First-principles data

Crystal, Space group, Case, Method, Remark, Electrical resistivity at 300 K [μΩ-cm], lab value
Ti2CN, "P-6m2, hexagonal", -, r2SCAN meta-GGA, -, 19.7, -
hexagonal close-packed elemental magnesium, -, "(10-10) plane strained biaxially by +4.5%, remaining dimensions unchanged", DFT (PBEsol), -, 4.6, "unstrained Mg (hcp, P63/mmc): resistivity 4.45 μΩ cm (polycrystal, 293 K)"
hexagonal close-packed metallic lithium, -, [0001] axis strained uniaxially by +3%, DFT (PBEsol), -, 9.6, unstrained Li (Im-3m): resistivity 9.47 μΩ cm (298 K)
LiCd, "Fd-3m, cubic", keeping the LiAl lattice, DFT (PBEsol), -, 5.9, -
AlB2-type niobium diboride, -, [0001] axis strained uniaxially by -1%, r2SCAN meta-GGA, -, 9.3, unstrained NbB2 (P6/mmm): resistivity 32 μΩ cm (300 K)
PtRhCu6, "P-6m2, hexagonal", -, DFT (PBEsol), -, 9.1, -
TiTaSi2, "P4/mmm, tetragonal", -, DFT (PBEsol), -, 45.6, -
NbSiAs, P4/nmm, at 2 GPa, DFT (PBEsol), doubtful, 36.1, NbSiAs (P4/nmm) at ambient pressure: resistivity 410 μΩ cm (300 K)